Within PBE+U, orthorhombic KZnCrF6 (potassium zinc chromium fluoride) (space group Imma, #74) is found to have a total magnetic moment per atom of 0.33 μ_B/atom.
cubic niobium nitride (space group Fm-3m, #225) (under 9 GPa pressure) was studied in AM05 (remark: without LO-TO splitting), where its highest optical phonon frequency at Γ equals 435 1/cm.
Within MS2, MoV3O8 (space group C2/m) is found to have a DOS near E_F (about ±0.4 eV) of 0.329 states/eV per atom, an electron spin polarization in an energy window around E_F of 91.51 % and a largest local magnetic moment (spin contribution) of 1.523 Bohr magnetons.
Within GGA-PBE, ilmenite sodium antimonate is found to have a lowest zone-center optical phonon frequency (negative if imaginary) of 147.1 1/cm, a relative permittivity ε_r (electronic contribution, averaged over directions) of 3.307, a polarization-averaged long-wavelength refractive index of 1.818 and an extraordinary minus ordinary refractive index of -0.240. In experiments on NaSbO3 (R-3), the refractive index is 1.75 (powder, commercial grade, about 95% pure) and the size of the birefringence is 0.21 (at 589 nm, optically negative, rotary compensator).
Within GGA-PBE, a sheet of BaPbSn2F8 (-1.5% biaxial strain in its plane) is found to have an electron affinity χ of 1.69 eV.
tetragonal CaYAsS (space group P4/mmm, #123) was studied in SevenNet-0 (machine-learned potential), where its bulk modulus B_0 equals 60 GPa.
Within GGA-PBE, orthorhombic RuNbO4 (ruthenium niobium oxide) (space group Cmmm, #65) is found to have a polycrystalline longitudinal sound velocity of 7.310 km s⁻¹, a transverse acoustic velocity v_T in polycrystalline form of 3.555 km s⁻¹ and a θ_D from the mean sound velocity of 527.5 K.
Within vdW-DF2, Chevrel phase LuMo6S8 (remark: doubtful) is found to have a DOS near E_F (about ±0.4 eV) of 0.297 states/eV per atom.
Heusler MnPd2Ge was studied in GGA-PBE, where its total magnetic moment per atom equals 1.04 μ_B/atom. In the lab, it shows a saturation moment per atom of 0.8 μB (L21, spontaneous magnetisation at 4.2 or 5 K).
Within PET-MAD-S 1.6 (machine-learned potential), cubic intermetallic TiNbRu2 (space group Fm-3m, #225) is found to have a lowest zone-center optical phonon frequency (negative if imaginary) of 188.9 1/cm.
Within GGA-PBEsol, CrReS4 (space group P2/m) is found to have a volume of 14.6 Å^3/atom.
rhombohedral MgZn3O4 (magnesium zinc oxide) (space group R3m, #160) (under uniaxial strain of -1% in the [1-100] direction) was studied in MACE-MPA-0+D3(BJ) (machine-learned potential), where its volume equals 12.1 Å^3/atom.